DFT results

At the rVV10 level, Lu2Br5 [P21/m] shows a cell volume per atom of 28.6 Å³/atom. At the PBEsol0 level, CdPo [F-43m, No. 216] (remark: doubtful: the run may have ended in a false, metastable or unconverged electronic or spin state) shows a calculated direct band gap of 0.493 eV. At the HSE06 level, the V-W compound VW7 [P4/mmm, No. 123] shows a cell volume per atom of 15.5 Å³/atom. According to LDA, the tantalum ruthenium aluminum germanide TaRu2Al2Ge [I4/mmm, No. 139] (remark: doubtful: it includes the strain energy of another functional's geometry) has a ΔH_f of -0.46 eV/atom. According to PBEsol, the silver aluminum tin antimonide Ag4AlSnSb2 [P-4m2, No. 115] (on the lattice of Ag4InSnSb2) has a mean density of states in a window of roughly ±0.2 eV centred on E_F of 0.330 states/eV per atom. At the HSE06 level, Cu2ZnGeTe4 [I-4, No. 82] (+1% uniaxial strain along [001]) shows a calculated band-gap energy of 0.55 eV. At the r²SCAN+D3(BJ) level, Hf2NbS5Te [Cm, No. 8] (-1.5% uniaxial strain along [100], other dimensions held) shows a mean density of states in a window of roughly ±0.2 eV centred on E_F of 0.353 states/eV per atom, a ΔE vs. the undeformed cell of 2.370 meV/atom and a longitudinal stress in uniaxial tension (+) or compression (−) of -2.123 GPa. According to RS-DDH, KNiO6I [P312, No. 149] (+2.4% uniaxial strain along [0001]) has a strong optical absorption onset E_onset at 10 μm⁻¹ of 3.741 eV, an optical reflectivity at a wavelength of 589 nm of 12.75 %, a RI at 589 nm of 2.111, an absorption index k at 589 nm of 0.000, a RI at 193 nm of 1.780 and an absorption index k at 193 nm of 0.885. According to r²SCAN+rVV10, the zirconium titanium platinum silicide ZrTi2PtSi4 [Pm, No. 6] has a calculated band-gap energy of 0.00 eV. At the LDA level, fluorite-type SiO2 shows a cell volume per atom of 7.7 Å³/atom. In the lab, SiO2 (P3221) shows a volume of 12.57 Å³/atom (diffraction). At the r2SCAN level, the lithium silver aluminum selenide LiAgAl2Se4 [I-4, No. 82] shows a conduction-band effective mass of 0.21 mₑ. At the PBEsol level, the manganese nickel iridium silicide Mn3Ni2IrSi6 [C2/m, No. 12] shows a ΔH_f of -0.48 eV/atom. According to SevenNet-0 (machine-learned potential), Nb5CN4 [R-3m, No. 166] has an elastic tensor component C44 of 76.66 GPa, a Poisson's ratio ν_H in the Hill approximation of 0.394, an aggregate compressional wave velocity V_P of 6.554 km/s, a S-wave velocity of the polycrystalline material of 2.743 km/s and a Θ_D (elastic) of 413.5 K. According to MACE-MPA-0 (machine-learned potential), the potassium copper indium selenide KCuIn2Se4 [I-42m, No. 121] has a cell volume per atom of 30.6 Å³/atom. At the MACE-MPA-0 (machine-learned potential) level, FeSi-type CoSi (-3% biaxial strain in the (110) plane) shows a ΔE vs. the undeformed cell of 30.64 meV/atom and an average in-plane normal stress (+ tensile, − compressive) of -15.66 GPa. At the PET-OMat-S+D3(BJ) (machine-learned potential) level, the scandium copper vanadium oxide ScCuV2O7 [C2, No. 5] shows a cell volume per atom of 13.0 Å³/atom.